Calculated properties

We ran DFT (PBEsol) on TaNb5S6 (space group P-31m, no. 162) (+3% biaxial strain in the (0001) plane, other dimensions held) (remark: without LO-TO splitting) and found that its maximum zone-center phonon frequency (no LO-TO splitting) is 359 1/cm.

We ran r2SCAN meta-GGA on NaRa2O6Br (space group Fm-3m) (-1% biaxial strain in the (001) plane) (remark: without LO-TO splitting) and found that its maximum zone-center phonon frequency (no LO-TO splitting) is 631 1/cm.

When GaAlP2 (space group P-4m2, no. 115) (at 6 GPa) is calculated with r2SCAN meta-GGA (remark: without LO-TO splitting), the maximum zone-center phonon frequency (no LO-TO splitting) is 476 1/cm.

When MgHg2Zn2O5 (space group R3m, no. 160) is calculated with SevenNet-l3i5 (machine-learned potential) (remark: without LO-TO splitting), the maximum zone-center phonon frequency (no LO-TO splitting) is 543 1/cm.

When bismuth sulfobromide (space group P2_1/m, no. 11) (+1.6% biaxial strain in the (100) plane, other dimensions held) is calculated with MACE-MPA-0+D3(BJ) (machine-learned potential) (remark: without LO-TO splitting), the maximum zone-center phonon frequency (no LO-TO splitting) is 274 1/cm. Measurements on BiSBr (Pnma) find a highest zone-centre phonon of 287 cm⁻¹ (at room temperature, by Raman spectroscopy, on crystals).

When cubic double perovskite strontium aluminum tantalate (+2.4% uniaxial strain along [001], other dimensions held) is calculated with HSE06 hybrid DFT (remark: without LO-TO splitting), the maximum zone-center phonon frequency (no LO-TO splitting) is 856 1/cm.

We ran r2SCAN meta-GGA on Ga3AlP2As2 (space group P3m1, no. 156) (+1.6% uniaxial strain along [1-100]) (remark: without LO-TO splitting) and found that its maximum zone-center phonon frequency (no LO-TO splitting) is 418 1/cm.

We ran HSE06 hybrid DFT on NaLiHgF6 (space group P312, no. 149) (remark: without LO-TO splitting) and found that its maximum zone-center phonon frequency (no LO-TO splitting) is 460 1/cm.

When Ti4AuAg (space group P4/mmm, no. 123) is calculated with DFT (PBEsol) (remark: without LO-TO splitting), the maximum zone-center phonon frequency (no LO-TO splitting) is 302 1/cm.

When Hf2Ta2C3N (space group Pmmm) is calculated with PET-OMAD-S (machine-learned potential) (remark: without LO-TO splitting), the maximum zone-center phonon frequency (no LO-TO splitting) is 688 1/cm.

We ran SevenNet-l3i5 (machine-learned potential) on iridium pernitride (space group P2_1/c, no. 14) (-2.4% uniaxial strain along [010]) (remark: without LO-TO splitting) and found that its maximum zone-center phonon frequency (no LO-TO splitting) is 834 1/cm.

We ran DFT (PBEsol) on Sr2RuAuSi2 (space group P-4m2, no. 115) (remark: without LO-TO splitting) and found that its maximum zone-center phonon frequency (no LO-TO splitting) is 325 1/cm.

We ran PET-OMAD-S (machine-learned potential) on AgCu2AsTe4 (space group I-42m, no. 121) (-1.6% biaxial strain in the (001) plane) (remark: without LO-TO splitting) and found that its maximum zone-center phonon frequency (no LO-TO splitting) is 197 1/cm.

When Ga5N3As2 (space group R3m, no. 160) is calculated with PET-OMat-S (machine-learned potential) (remark: without LO-TO splitting), the maximum zone-center phonon frequency (no LO-TO splitting) is 605 1/cm.

When InGa4As4Sb (space group R3m, no. 160) is calculated with PET-OMAD-S (machine-learned potential) (remark: without LO-TO splitting), the maximum zone-center phonon frequency (no LO-TO splitting) is 257 1/cm.

We ran DFT (PBEsol) on TaTi3C2N2 (space group P3m1, no. 156) (remark: without LO-TO splitting) and found that its maximum zone-center phonon frequency (no LO-TO splitting) is 649 1/cm.

When K4H2ClBr (space group P2/m, no. 10) (at 6 GPa) is calculated with r2SCAN meta-GGA (remark: without LO-TO splitting), the maximum zone-center phonon frequency (no LO-TO splitting) is 847 1/cm.

When TiPdAu (space group I4mm) is calculated with MACE-MPA-0 (machine-learned potential) (remark: without LO-TO splitting), the maximum zone-center phonon frequency (no LO-TO splitting) is 204 1/cm.

We ran r2SCAN meta-GGA on lanthanum niobate (space group I4_1/a, no. 88) (+3% uniaxial strain along [001], other dimensions held) (remark: without LO-TO splitting) and found that its maximum zone-center phonon frequency (no LO-TO splitting) is 803 1/cm. Measurements on unstrained LaNbO4 (monoclinic fergusonite, C2/c) find a highest zone-centre phonon of 803.4 cm⁻¹ (powder, 300 K, Raman spectroscopy).

When NbIrZn (space group Cmcm, no. 63) is calculated with DFT (PBEsol) (remark: without LO-TO splitting), the maximum zone-center phonon frequency (no LO-TO splitting) is 265 1/cm.

When In2STe2 (space group Imm2, no. 44) is calculated with r2SCAN meta-GGA (remark: without LO-TO splitting), the maximum zone-center phonon frequency (no LO-TO splitting) is 332 1/cm.

We ran r2SCAN meta-GGA on A15 V3Au (space group Pm-3n, no. 223) (remark: without LO-TO splitting) and found that its maximum zone-center phonon frequency (no LO-TO splitting) is 241 1/cm.

We ran HSE06 hybrid DFT on AlB2-type TaB2 (space group P6/mmm) (+2.4% biaxial strain in the (10-10) plane) (remark: doubtful; without LO-TO splitting) and found that its maximum zone-center phonon frequency (no LO-TO splitting) is 806 1/cm.

We ran DFT (PBEsol) on Cs3LiMoWO8 (space group P3m1, no. 156) (remark: without LO-TO splitting) and found that its maximum zone-center phonon frequency (no LO-TO splitting) is 941 1/cm.

When Au2Al2SSe3 (space group C2) is calculated with r2SCAN meta-GGA (remark: without LO-TO splitting), the maximum zone-center phonon frequency (no LO-TO splitting) is 392 1/cm.

When germania (space group I-4, no. 82) is calculated with HSE06 hybrid DFT (remark: without LO-TO splitting), the maximum zone-center phonon frequency (no LO-TO splitting) is 984 1/cm. As measured, GeO2 (rutile, P42/mnm) has a highest zone-centre phonon of 870 cm⁻¹ (single crystal, B2g, Raman).

When CaTlO6Br (space group P312) is calculated with DFT-LDA (remark: without LO-TO splitting), the maximum zone-center phonon frequency (no LO-TO splitting) is 622 1/cm.

When gamma''-NbNi3 (space group I4/mmm, no. 139) is calculated with vdW-DF-cx (remark: without LO-TO splitting), the maximum zone-center phonon frequency (no LO-TO splitting) is 262 1/cm.

When Sr2HfO4 (space group Pbam, no. 55) (+1.5% biaxial strain in the (001) plane) is calculated with DFT (PBEsol) (remark: without LO-TO splitting), the maximum zone-center phonon frequency (no LO-TO splitting) is 615 1/cm.

When GeTe3 (space group P4/mmm, no. 123) is calculated with PET-OMAD-S (machine-learned potential) (remark: without LO-TO splitting), the maximum zone-center phonon frequency (no LO-TO splitting) is 165 1/cm.

We ran rVV10 on Sn3O4 (space group P21/c) (+3.6% biaxial strain in the (100) plane) (remark: without LO-TO splitting) and found that its maximum zone-center phonon frequency (no LO-TO splitting) is 603 1/cm. Measurements on Sn3O4 (monoclinic, P21/c) find a highest zone-centre phonon of 700 cm⁻¹ (film, 295 K, Raman).

We ran HSE06 hybrid DFT on Hf2Mo3Pt (space group R-3m, no. 166) (on the lattice of Hf2Ta3Pt) (remark: without LO-TO splitting) and found that its maximum zone-center phonon frequency (no LO-TO splitting) is 245 1/cm.